First-principles data

Within DFT-PBEsol, the (11-20) surface of BaAgSi (space group P63/mmc) (10.9 Å film) is found to have a work function Φ of 3.2 eV.
Hf2TiSe4Te2 (space group No. 12) was studied in r²SCAN+D3(BJ), where its formation energy equals -1.3 eV/atom.
The (100) surface plane of NbWGe2Si2 (space group No. 12) (4.1 Å thick layer) was studied in DFT (r2SCAN), where its DOS within ~0.2 eV of EF equals 0.722 states/eV per atom.
Within DFT (r2SCAN), the (10-10) surface plane of Zr3RhNi2Ga3 (space group No. 189) (6.0 Å thick layer) is found to have a work function Φ of 3.9 eV.
Within DFT-PBEsol, a thin film exposing the (100) face of Zr2Nb (slab thickness of about 8 Å) is found to have a DOS within ~0.2 eV of EF of 1.404 states/eV per atom.
A tellurium-for-tin substitution in alpha-tin monoxide (1 out of 16) was studied in mBEEF (remark: doubtful: it includes the strain energy of another functional's geometry), where its substitution energy equals 3.1 eV.
As measured, LiInSi2O6 (C2/c) has a volume of 11.19 Å³/atom (diffraction). Within SevenNet-0 (machine-learned potential), LiInSi2O6 clinopyroxene is found to have a V/N of 12 Å³/atom.
Zn substituting for C in CuBC4N4 (space group P-43m) (1 in 16) was studied in hybrid DFT (HSE06), where its unit-cell parameter a equals 5.505 angstrom, its average distance from the dopant atom to the nearest neighboring atom equals 1.848 angstrom and its per-atom volume change ΔV/V0 equals 3.578 %.